First-principles data

formula  symmetry  functional  average volume per atom [Å³ per atom]  measured
3R-MoS2  R3m  DFT-LDA  16.8  volume = 17.61 Å³/atom (diffraction)